Simulation summary

Task: estimate the PET-OMAD-S (machine-learned potential) result for rock-salt VC (space group Fm-3m).
Answer: polycrystalline longitudinal sound velocity 9.306 km s⁻¹, transverse wave speed cT in a polycrystalline solid 5.431 km s⁻¹ and Debye temperature from elastic constants 871.2 K

Q: What does CHGNet 0.3.0 (machine-learned potential) give for cubic BaSnO3 (space group Pm-3m)?
A: The polycrystalline longitudinal sound velocity is 5.273 km s⁻¹, the transverse wave speed cT in a polycrystalline solid is 2.796 km s⁻¹ and the Debye temperature from elastic constants is 379.9 K.
In experiments on it, the longitudinal speed of sound is 6373 m/s (ceramic, 95% dense, ultrasonic pulse-echo), the transverse speed of sound is 3814 m/s (ceramic, 95% dense, ultrasonic pulse-echo) and the Debye temperature is 497 K (single crystal, calorimetric, flux-grown, undoped).

Q: What does PET-MAD-S 1.6+D3(BJ) (machine-learned potential) give for rock-salt SrTe (space group Fm-3m)?
A: The polycrystalline longitudinal sound velocity is 3.718 km s⁻¹, the transverse wave speed cT in a polycrystalline solid is 2.176 km s⁻¹ and the Debye temperature from elastic constants is 216.1 K.

Task: estimate the MACE-MPA-0 (machine-learned potential) result for Cs2MnCl6 (space group Fm-3m).
Answer: polycrystalline longitudinal sound velocity 2.096 km s⁻¹, transverse wave speed cT in a polycrystalline solid 1.299 km s⁻¹ and Debye temperature from elastic constants 133.2 K

Task: estimate the r2SCAN result for ThFe2 (space group Fd-3m) (at the lattice parameters of ThOs2) (remark: doubtful).
Answer: polycrystalline longitudinal sound velocity 3.520 km s⁻¹, transverse wave speed cT in a polycrystalline solid 2.030 km s⁻¹ and Debye temperature from elastic constants 251.6 K

Q: What does SevenNet-l3i5 (machine-learned potential) give for Co (space group Fm-3m)?
A: The polycrystalline longitudinal sound velocity is 4.528 km s⁻¹, the transverse wave speed cT in a polycrystalline solid is 2.654 km s⁻¹ and the Debye temperature from elastic constants is 394.6 K.
Experiment gives it a Debye temperature of 410 K (cubic). Experiment gives Co (P63/mmc) a longitudinal speed of sound of 5.827 km/s (298 K) and a transverse speed of sound of 3.1 km/s (293 K).

Task: estimate the PET-OMat-S (machine-learned potential) result for zincblende MgSe (space group F-43m).
Answer: polycrystalline longitudinal sound velocity 4.556 km s⁻¹, transverse wave speed cT in a polycrystalline solid 2.210 km s⁻¹ and Debye temperature from elastic constants 246.5 K

Task: estimate the r2SCAN result for rocksalt GaAs (space group Fm-3m).
Answer: polycrystalline longitudinal sound velocity 4.476 km s⁻¹, transverse wave speed cT in a polycrystalline solid 2.216 km s⁻¹ and Debye temperature from elastic constants 277.7 K
Experimentally, GaAs (F-43m) has a longitudinal speed of sound of 5.24 km/s, a transverse speed of sound of 3.35 km/s (300 K) and a Debye temperature of 344 K (0 K).